Crystal & Space group & System & experiment & Method & Result \\
\hline
LiTl$_3$Sb$_4$O$_{12}$ & P3 & - & - & r²SCAN & density 6.16 g/cm^3; energy above the convex hull of competing phases 20 meV/atom; atomization energy per atom 4.10 eV per atom \\
RbKFe$_4$S$_6$ & Amm2 & - & - & r²SCAN & magnetic moment per atom 0.00 μB/atom \\
Li$_2$ZrN$_2$ (lithium zirconium nitride) & P$\bar{3}$m1 & - & - & r²SCAN & density 4.37 g/cm^3; energy above the convex hull of competing phases -114 meV/atom; atomization energy per atom 5.00 eV per atom \\
MnVF$_6$ & P2$_1$/c & - & - & r²SCAN & volume 13.3 Å^3/atom \\
CaMnSi$_2$ & Cmcm & - & - & r²SCAN & volume 18.4 Å^3/atom \\
MgZn2-type ScFe$_2$ & - & - & net moment = 0.773 μB/atom (at 4 K, from magnetisation isotherms, on a powder) & r²SCAN & maximum local magnetic moment 2.49 μ_B; saturation magnetization 0.91 T; spin polarization ratio at the Fermi energy (absolute value) 50 %; energy of the lowest non-ferromagnetic order relative to the ferromagnetic state 68 meV per magnetic atom \\
Pb(OH)$_4$ & P2$_1$ & treated as non-magnetic & - & r2SCAN+rVV10 & enthalpy of formation -1.01 eV per atom \\
Tl$_3$VO$_4$ (thallium(I) orthovanadate) & Imm2 & - & - & GGA-PBEsol & magnetic moment per atom 0.00 μB/atom \\
KSrAlH$_6$ & F$\bar{4}$3m & - & - & r²SCAN & calculated minimum vertical gap between the valence and conduction bands 3.44 eV \\
Pb$_2$TiTcO$_6$ & Pc & - & - & r²SCAN & volume 12.6 Å^3/atom \\
Sr2MnO3F & I4mm & - & - & r²SCAN & density 5.21 g/cm^3; atomization energy per atom 5.32 eV per atom \\
SrLaAu$_2$Si$_2$ & P$\bar{6}$m2 & treated as non-magnetic & - & r²SCAN & K$_0$ 79 GPa \\